{"formula": "RuPd2NiSi4", "sg": "Pm", "xc": "PET-OMat-S (machine-learned potential)", "bulk elastic modulus [GPa]": 164}
{"formula": "monoclinic In3Na5O4", "sg": "C2/m", "xc": "SevenNet-0 (machine-learned potential)", "bulk elastic modulus [GPa]": 41}
{"formula": "3R-LiTiS2", "xc": "PBEsol", "bulk elastic modulus [GPa]": 72}
{"formula": "TiZrO4", "sg": "Cmmm", "case": "at 5 GPa", "xc": "MACE-MPA-0 (machine-learned potential)", "bulk elastic modulus [GPa]": 227, "expt.": "TiZrO4 (columbite-type (alpha-PbO2), disordered cations, Pbcn): bulk modulus = 144 GPa (ceramic, 300 K, high-pressure x-ray diffraction)"}
{"formula": "rhombohedral ordered Mg0.5Zn0.5GeO3", "sg": "R3", "xc": "MACE-MPA-0 (machine-learned potential)", "bulk elastic modulus [GPa]": 181}
{"formula": "monoclinic Na6ZnGe2", "sg": "C2/m", "xc": "PET-OMAD-S (machine-learned potential)", "bulk elastic modulus [GPa]": 19}
{"formula": "monoclinic Al3Sn", "sg": "C2/m", "xc": "PBEsol", "bulk elastic modulus [GPa]": 66}
{"formula": "tetragonal PdCo2MnNi4", "sg": "P-4m2", "xc": "PET-OMat-S (machine-learned potential)", "bulk elastic modulus [GPa]": 156}
{"formula": "Heusler LiAg2Sn", "xc": "r2SCAN", "bulk elastic modulus [GPa]": 69}
{"formula": "hexagonal Ba6GaN5", "sg": "P63/mcm", "xc": "PBE", "bulk elastic modulus [GPa]": 51}
{"formula": "BeCd2HgSe4", "sg": "Pm", "xc": "PET-OMAD-S (machine-learned potential)", "bulk elastic modulus [GPa]": 55}
{"formula": "trigonal ordered CuCl0.5Br0.5", "sg": "P3m1", "xc": "SevenNet-l3i5 (machine-learned potential)", "bulk elastic modulus [GPa]": 47}
{"formula": "zinc-blende CdO", "xc": "optB88-vdW", "bulk elastic modulus [GPa]": 101, "expt.": "CdO (monteponite, Fm-3m): bulk modulus = 148 GPa (isothermal)"}
{"formula": "simple cubic Ge", "xc": "vdW-DF-cx", "bulk elastic modulus [GPa]": 66, "expt.": "Ge (diamond, Fd-3m): bulk modulus = 75 GPa (300 K)"}
{"formula": "cubic ScCd3C", "sg": "Pm-3m", "xc": "PET-OMat-S (machine-learned potential)", "bulk elastic modulus [GPa]": 57}
{"formula": "wurtzite GaP", "sg": "P63mc", "xc": "LDA", "bulk elastic modulus [GPa]": 87, "expt.": "GaP (zincblende, F-43m): bulk modulus = 88.7 GPa"}
{"formula": "Sr2LaTaO6", "sg": "R-3", "xc": "PBEsol", "bulk elastic modulus [GPa]": 129}
{"formula": "rock-salt HfC", "sg": "Fm-3m", "xc": "r2SCAN", "bulk elastic modulus [GPa]": 253, "expt.": "bulk modulus = 243 GPa (rock salt, single crystal, from measured single-crystal elastic constants)"}
{"formula": "orthorhombic FePI", "sg": "Pmn21", "xc": "PBEsol+U", "bulk elastic modulus [GPa]": 94}
{"formula": "monoclinic SnPb3TeSe3", "sg": "Cm", "xc": "PBEsol", "bulk elastic modulus [GPa]": 42}
{"formula": "rock-salt LaSe", "xc": "SevenNet-l3i5 (machine-learned potential)", "bulk elastic modulus [GPa]": 75, "expt.": "bulk modulus = 74 GPa (powder, synchrotron X-ray diffraction in a diamond anvil cell)"}
{"formula": "ZnSnO3", "sg": "C2/m", "xc": "PBEsol", "bulk elastic modulus [GPa]": 129}
{"formula": "rhombohedral Pd3AgSn", "sg": "R3m", "xc": "PBE", "bulk elastic modulus [GPa]": 101}
{"formula": "Mg3SeTe2", "sg": "Imm2", "xc": "PET-MAD-S 1.6 (machine-learned potential)", "bulk elastic modulus [GPa]": 39}